Simulation summary

## Ba2PtNiZn6 in Fm-3m
SevenNet-l3i5 (machine-learned potential) results
remark: without LO-TO splitting
top zone-centre optical mode: 307 cm-1

## In₂PbC in P6₃/mmc
HSE06 results
remark: without LO-TO splitting
top zone-centre optical mode: 359 cm-1

## Ta₅V₂ in R3̄m
PET-OMat-S (machine-learned potential) results
remark: without LO-TO splitting
top zone-centre optical mode: 197 cm-1

## Al₂GaP₂As in I4mm
GFN1-xTB (tight binding) results
remark: without LO-TO splitting
top zone-centre optical mode: 263 cm-1

## carbon dioxide (CO₂) in P4₂/mnm, P = 2 GPa
r²SCAN+D3(BJ) results
remark: without LO-TO splitting
top zone-centre optical mode: 2375 cm-1
experimental value: CO2 (alpha-CO2 (cubic), Pa-3): highest zone-centre phonon = 2344 cm⁻¹ (film, 65 K, infrared transmission spectroscopy)

## In₄AlAs₄Sb in Imm2
PBEsol results
remark: without LO-TO splitting
top zone-centre optical mode: 327 cm-1

## PbHfSe₃ in Pm3̄m
SevenNet-0 (machine-learned potential) results
remark: without LO-TO splitting
top zone-centre optical mode: 203 cm-1

## C15 ZrCo2 in Fd-3m, +1.5% biaxial strain in the (001) plane, other dimensions held
MACE-MPA-0 (machine-learned potential) results
remark: without LO-TO splitting
top zone-centre optical mode: 260 cm-1

## Cd4SSe2Te in P2/m
PET-OMAD-S (machine-learned potential) results
remark: without LO-TO splitting
top zone-centre optical mode: 180 cm-1

## Mn₂Co₃Pt₂Ni in I4̄m2
PET-OMat-S (machine-learned potential) results
remark: without LO-TO splitting
top zone-centre optical mode: 258 cm-1

## ScCu₃P₂ in P3̄m1
PBEsol results
remark: without LO-TO splitting
top zone-centre optical mode: 330 cm-1

## Ta₆PtAl in Pm3̄
MACE-MPA-0 (machine-learned potential) results
remark: without LO-TO splitting
top zone-centre optical mode: 167 cm-1

## Zr₆W in R3̄
EAM (force field) results
remark: without LO-TO splitting
top zone-centre optical mode: 204 cm-1

## Ca₂Pb₃O₈ in C2/m
SevenNet-l3i5 (machine-learned potential) results
remark: without LO-TO splitting
top zone-centre optical mode: 515 cm-1

## ScTiPd in P-62m
PET-OMat-S (machine-learned potential) results
remark: without LO-TO splitting
top zone-centre optical mode: 270 cm-1

## Sr2SBr2 in R-3m
BEEF-vdW results
remark: without LO-TO splitting
top zone-centre optical mode: 220 cm-1